Simulation summary

Ti3Co2Ga3 (P-4m2, #115) / r²SCAN / largest atomic moment 1.03 μB / magnetisation 0.11 T / size of the spin polarisation at Fermi level 53 %
Sm6NpO12 (R-3, #148) / r²SCAN (remark: 4f moments left out; the magnetic order is undecided) / largest atomic moment 1.03 μB / magnetisation 0.04 T / lead of parallel spins over the best other order 0.0 meV per magnetic atom
Sc3In (Pm-3m) / r²SCAN / largest atomic moment 0.48 μB / magnetisation 0.24 T / size of the spin polarisation at Fermi level 72 % / lead of parallel spins over the best other order 11 meV per magnetic atom; vs measured: Sc3In (P63/mmc): ordered moment = 0.051 μB (for Sc, magnetisation), saturation moment per atom = 0.03 μB
La4Au3Ge (Pmm2) / r²SCAN (remark: the magnetic order is undecided) / largest atomic moment 0.05 μB / magnetisation 0.02 T / size of the spin polarisation at Fermi level 2 % / lead of parallel spins over the best other order 1 meV per magnetic atom